DFT results

crystal & symmetry & case & method & result & lab value \\
\hline
hexagonal CaRu2Ga3 & P6/mmm & - & DFT (r2SCAN) & absorption of a small sphere in water (400 to 700 nm) 16 μm²/μm³; absorption of a small sphere in water (700 to 1350 nm) 7.9 μm²/μm³ & - \\
Ba2Pt4CuIn3 & P-4m2 & - & DFT (r2SCAN) & width of hyperbolic range 0.00 eV; mean interband ε2 from 800 to 2500 nm 32 & - \\
tetragonal TiTaSe & P4/nmm & - & r2SCAN+rVV10 & mean interband ε2 from 800 to 2500 nm 23 & - \\
monoclinic CsRb3In2Br6 & C2/m & - & r2SCAN+rVV10 & nearest neighbours (In–Br) 3.27 Å; nearest neighbours (Rb–Br) 3.33 Å; nearest neighbours (Cs–Br) 3.50 Å & - \\
tetragonal Ca2IrCu3Ge4 & P-4m2 & - & DFT (r2SCAN) & absorption of a small sphere in water (400 to 700 nm) 26 μm²/μm³; absorption of a small sphere in water (700 to 1350 nm) 3.8 μm²/μm³ & - \\
MgAgSb & F-43m & - & r2SCAN+rVV10 & reflectance (450 nm) 51 %; reflectance (550 nm) 43 %; reflectance (633 nm) 42 %; reflectance (650 nm) 42 % & - \\
orthorhombic Cu2Nb3Se6 & Cmc21 & - & DFT (r2SCAN) & states at the Fermi level per eV per atom of its element (Cu 3d) 0.13; states at the Fermi level per eV per atom of its element (Nb 4d) 0.83; states at the Fermi level per eV per atom of its element (Se 4p) 0.11 & - \\
Ca3Mg & P4/mmm & - & DFT (r2SCAN) & interband ε2 (0.5 eV) 35; interband ε2 (0.75 eV) 25; interband ε2 (1 eV) 21; interband ε2 (1.25 eV) 9.4; interband ε2 (1.5 eV) 6.2; interband ε2 (2 eV) 4.4 & - \\
YPd4Zn8 & I4/mmm & - & DFT (r2SCAN) & wavelength (dip in reflectance) 400 nm; reflectance (dip in reflectance) 40 % & - \\
Ba2RhPtN & P4/mmm & - & r2SCAN+rVV10 & elastic constant (C11) 116 GPa; elastic constant (C12) 37.8 GPa; elastic constant (C13) 28.0 GPa; elastic constant (C33) 299 GPa; elastic constant (C44) 15.5 GPa; elastic constant (C66) 27.4 GPa & - \\
La4GaSiN & Cmcm & - & DFT (r2SCAN) & mean interband ε2 from 800 to 2500 nm 25 & - \\
monoclinic CaZr4S8 & C2/m & - & DFT (r2SCAN) & volume 24.4 Å³ per atom & - \\
tetragonal Pd7InSn2 & I4/mmm & - & DFT (r2SCAN) & states at the Fermi level per eV per atom of its element (Pd 4d) 0.20; states at the Fermi level per eV per atom of its element (In 5s) 0.087; states at the Fermi level per eV per atom of its element (In 5p) 0.37; states at the Fermi level per eV per atom of its element (Sn 5s) 0.077; states at the Fermi level per eV per atom of its element (Sn 5p) 0.49 & - \\
orthorhombic Sc2ZrGa3 & Cmmm & - & DFT (r2SCAN) & unscreened plasma energy of free electrons 3.93 eV; least unscreened plasma energy over polarisations 3.41 eV; lowest plasmon 14.80 eV; plasmonic quality −ε1/ε2 at 633 nm 0.06; sunlight absorbed by an opaque piece 41 %; daylight through a 10 nm film 19 % & - \\
RuSbTe & Pmn21 & - & DFT (r2SCAN) & absorption of a small sphere in water (400 to 700 nm) 6.5 μm²/μm³; absorption of a small sphere in water (700 to 1350 nm) 3.0 μm²/μm³ & - \\
cubic NbIrCuAl & F-43m & - & r2SCAN + spin-orbit coupling & valence spin splitting 0.00 meV; valence spin splitting coefficient α 0.10 eV Å; conduction spin splitting 0.00 meV & - \\
tetragonal TiPdZn6 & P4/mmm & - & DFT (r2SCAN) & permittivity at 633 nm (ε1) 2.8; permittivity at 633 nm (ε2) 23 & - \\
hexagonal Pt3Ag3Au & P63/m & - & DFT (r2SCAN) & electrons per atom (filled shells, Pt 5d) 9.1; band centre from the Fermi level (filled shells, Pt 5d) -2.68 eV; electrons per atom (filled shells, Ag 4d) 9.8; band centre from the Fermi level (filled shells, Ag 4d) -4.40 eV; electrons per atom (filled shells, Au 5d) 9.8; band centre from the Fermi level (filled shells, Au 5d) -4.17 eV & - \\
K6AgBr5 & C2/m & - & r2SCAN+rVV10 & mean Bader basin volume (K) 22.3 Å³; mean Bader basin volume (Ag) 52.7 Å³; mean Bader basin volume (Br) 48.4 Å³ & - \\
monoclinic La2SiBC & P21/m & - & DFT (r2SCAN) & states at the Fermi level per eV per atom of its element (La 5d) 0.83; states at the Fermi level per eV per atom of its element (La 4f) 0.082; states at the Fermi level per eV per atom of its element (Si 3p) 0.29; states at the Fermi level per eV per atom of its element (B 2p) 0.18; states at the Fermi level per eV per atom of its element (C 2p) 0.28 & - \\
triclinic Fr4CuSi2O7 & P-1 & - & DFT (r2SCAN) & electron mass (at 7° from a) 35 m_e & - \\
orthorhombic ZnCoPu2O8 & Cmmm & - & r2SCAN+U & energy of formation -2.20 eV per atom & - \\
orthorhombic Y4IrSn3 & Pmm2 & - & DFT (r2SCAN) & reflectance (450 nm) 43 %; reflectance (550 nm) 42 %; reflectance (633 nm) 48 %; reflectance (650 nm) 50 % & - \\
monoclinic FeZr4S8 & C2/m & - & DFT (r2SCAN) & field gradient Vzz (Fe) 5.24 ×10²¹ V/m²; field gradient's asymmetry (Fe) 0.77 & - \\
HgZnTe2 & Pmn21 & - & r2SCAN+rVV10 & nearest neighbours (Zn–Te) 2.62 Å; nearest neighbours (Hg–Te) 2.81 Å & - \\
orthorhombic Ba2PtAuAl4 & Amm2 & - & DFT (r2SCAN) & bulk modulus 58 GPa & - \\
cubic Lu2Nb2O7 & Fd-3m & - & DFT (r2SCAN) & plasma frequency 0.37 eV; rms Fermi velocity 1.48 ×10⁵ m/s; resistivity times mean free path 575 ×10⁻¹⁶ Ω m² & - \\
MnN4H8Cl2 & C2/m & - & r2SCAN+rVV10 shifted to the HSE06 gap & refractive index at 589 nm (along b) 1.66; refractive index at 589 nm (nearly perpendicular to the ab plane) 1.68; refractive index at 589 nm (at 9° from a) 1.75 & - \\
rhombohedral NaTbS2 & R-3m & - & DFT (r2SCAN) & elastic constant (C11) 115 GPa; elastic constant (C12) 29.3 GPa; elastic constant (C13) 24.3 GPa; elastic constant (C33) 70.3 GPa; elastic constant (C44) 27.2 GPa; elastic constant (C14) 4.3 GPa & - \\
monoclinic Na2Cu2ThS4 & C2/m & - & DFT (r2SCAN) & energy of formation -1.33 eV per atom & - \\
β-K2SO4-type rubidium tetrachlorocobaltate(II) & - & - & r2SCAN+U+rVV10 & volume 29.3 Å³ per atom & volume 30.68 Å³/atom (diffraction) \\
monoclinic Ti2Nb3Sn2 & C2/m & Sn-119 Moessbauer spectrometry & DFT (r2SCAN) & isomer shift against CaSnO3 or SnO2 (Sn) 1.58 mm/s; quadrupole splitting (Sn) 0.45 mm/s; field gradient Vzz (Sn) -5.28 ×10²¹ V/m²; field gradient's asymmetry (Sn) 0.43 & - \\